DFT results

Compound; Space group; experimental value; Functional; Volume per atom [Å³/atom]
diamond-cubic Ge; Fd-3m; volume = 22.63 Å³/atom (diffraction); DFT (LDA); 22